- 2H-SiC, +1% [0001] uniaxial strain: DFT-PBE energy relative to the unstrained cell 1.681 meV/atom, uniaxial stress, positive in tension 5.160 GPa
- PVO4 [Cmmm]: PET-OMat-S (machine-learned potential) volume 9.2 Å³/atom; vs experimental value: PVO4 (Cmcm): volume 10.65 Å³/atom (diffraction)
- Ga2AlP2Sb [P3m1]: mBJ theoretical smallest direct gap 0.477 eV
- HfZrTi2O8 [Pmmm], +1% (001) biaxial strain: DFT-PBE hole mass (harmonic mean over directions) 2.468 m_e, energy relative to the unstrained cell 3.881 meV/atom, mean in-plane stress, positive in tension 5.123 GPa
- K4SnS4 [P-43m], -1.5% biaxial strain in the (001) plane: DFT-PBE energy relative to the unstrained cell 1.646 meV/atom, mean in-plane stress, positive in tension -0.534 GPa
- cubic BaSnO3 [Pm-3m]: DFT-PBE Poisson's ratio (Hill average) 0.232, longitudinal speed of sound in a polycrystal 6.075 km/s, transverse speed of sound in a polycrystal 3.590 km/s, elastic Debye temperature 484.3 K; vs experimental value: Poisson's ratio 0.22 (cubic, ceramic), longitudinal speed of sound 6373 m/s (ceramic, 95% dense, ultrasonic pulse-echo), transverse speed of sound 3.814 km/s (polycrystal, 95% dense, ultrasonic pulse-echo), Debye temperature 522 K (cubic, ceramic, from elastic constants, about 95% dense, ultrasonic pulse-echo)
- PtMg2 [Fm-3m]: MACE-MPA-0 (machine-learned potential) lowest optical phonon at the zone centre (negative if imaginary) 183.4 cm⁻¹
- ordered Ga0.5Al0.5N [P3m1]: HSE06@PBE theoretical smallest direct gap 4.106 eV